Pd (palladium), uniaxially strained by +3.6% along [110]
functional: MACE-MPA-0 (machine-learned potential)
V/N: 16 Å³ per atom
measured: unstrained Pd (Fm-3m): volume 14.75 Å³/atom (diffraction)

SrCaAu₂ [Fm3̄m]
functional: HSE06
single-crystal elastic constant C44: 14.42 GPa
Voigt-Reuss-Hill Poisson ratio ν_VRH: 0.330
isotropic aggregate VP: 2.777 km/s
speed of sound (shear waves, polycrystal): 1.400 km/s
Debye characteristic temperature from elastic data: 156.8 K

ScAu2Si2 [I4/mmm]
functional: PBEsol
remark: without LO-TO splitting
highest-frequency Γ mode without LO–TO splitting: 534 1/cm

Be₂SSe [P4̄m2], under uniaxial strain of +1.6% in the [110] direction, other dimensions fixed
functional: r2SCAN0
theoretical bandgap energy: 4.4 eV

Pd₄CuSi₃ [P4/mmm]
functional: HSE06
density of states within about 0.2 eV of the Fermi energy: 0.307 states/eV per atom

MgCd₃Te₄ [P3m1], uniaxially strained by +2% along [11̄00]
functional: HSE06
average transverse strain: -0.649 %

K2YO6Cl [Fm-3m]
functional: r2SCAN+D3(BJ)-ATM
theoretical bandgap energy: 1.4 eV

Mo₂RuAg [P4mm]
functional: r²SCAN
ρλ perpendicular to the c-axis: 10.98 10⁻¹⁶ Ω m²
out-of-plane (c-axis) ρλ product: 16.25 10⁻¹⁶ Ω m²